First-principles data

formula; symmetry; case; theory; remark; calculated E_g [eV]; measured
HgIn4Sb4Se; R3m; -; GGA-PBEsol; -; 0.00; -
Cu3AgO4; Cmmm; -; DFT-LDA; -; 0.00; -
Cu5Sn; Cmmm; -; GGA-PBEsol; -; 0.00; Cu5Sn (phase not stated): band gap 0 eV (metallic, no gap)
Sr2CaMgCl8; Cmmm; -; HSEsol; -; 6.04; -
Mn3Ge; Pm-3m; -3% uniaxial strain along [001]; DFT-LDA; -; 0.00; unstrained Mn3Ge (phase not stated): band gap 0 eV (a metal, no gap)
MnAu5; C2/m; -; GGA-PBEsol; -; 0.00; -
Ta4AlW5; P4/mmm; -2.4% biaxial strain in the (100) plane; r²SCAN+SOC; -; 0.00; -
Fe4CoSe8; C2/m; -; HISS; -; 0.00; -
Ta2Co2AlAs; Ama2; -; HSE06 hybrid DFT; -; 1.21; -
Ga3AlSe3S; P3m1; +1.5% biaxial strain parallel to (0001), zero out-of-plane strain; rSCAN; -; 1.42; -
LaRuPb; P4/nmm; -; optB88-vdW; -; 0.00; -
Cd2ZnC10N4O8H14Cl4; P-1; -; HSE06 hybrid DFT; -; 4.14; -
Sr3Ca3As4Sb2; P-62m; -; HSE06 hybrid DFT; -; 0.37; -
calcium titanium trioxide; P4mm; -; HSE06 hybrid DFT; -; 3.82; CaTiO3 (perovskite): band gap 3.5 eV (approximate value)
Ga4B3As7; R3m; -2% biaxial strain in the (0001) plane; evGW0@r²SCAN; -; 0.93; -
beta-copper(I) gallium oxide; -; -0.8% (010) biaxial strain; GGA-PBEsol; doubtful: the gap is so narrow that the bands may be crossed or inverted; 0.13; unstrained CuGaO2 (Pna21): band gap 1.47 eV (powder, diffuse reflectance absorption edge)
CrIr2Te4; C2/m; -; HSE06 hybrid DFT; -; 0.00; -
Cd4PbTe5; R-3m; -; HISS; -; 0.00; -
FePd3Pt5; Imm2; antiferromagnetic order between adjacent (001) planes; HSE06 hybrid DFT; -; 0.00; -
Mg2Sc2Co; I4/mmm; at p = 4 GPa; GGA-PBEsol; -; 0.00; -
C14H14Cl2HgN2O; P-1; at 3 GPa; rVV10; -; 2.01; -
Ga7AlP4Sb4; R3m; on the lattice of Ga7AlP4As4; r2SCAN meta-GGA; -; 0.00; -
In3GaP4O16; C2; -; GGA-PBEsol; -; 2.52; -
In6GaN7; R3; -; HSE06 hybrid DFT; -; 0.78; -
Cs3SF; Pm-3m; -; DFT-LDA; -; 2.30; -
wurtzite magnesium telluride; P6_3mc; applied [1-100]–[11-20] shear of +5.4%; HSE06 hybrid DFT; -; 3.18; unstrained MgTe (β, wurtzite, P63mc): band gap 3.49 eV (direct)
ferroelectric thiourea (thiocarbamide); -; at p = 1 GPa; rVV10; -; 3.05; -
MoAl8; I4/mmm; -; TASK; -; 0.00; -
YTaN2O; P4mm; -; HSE06 hybrid DFT; -; 2.40; YTaN2O (alloy, Pnma): band gap 2.1 eV (diffuse reflectance)
Au2CdSiS4; I-42m; -; HSE06 hybrid DFT; -; 1.03; -
Ni3Si4; C2/m; -1.2% (010) biaxial strain; r2SCAN meta-GGA; -; 0.00; -
Cs2CaMn2Te4; C2/m; +2.4% (010) biaxial strain; GGA-PBEsol; -; 1.01; -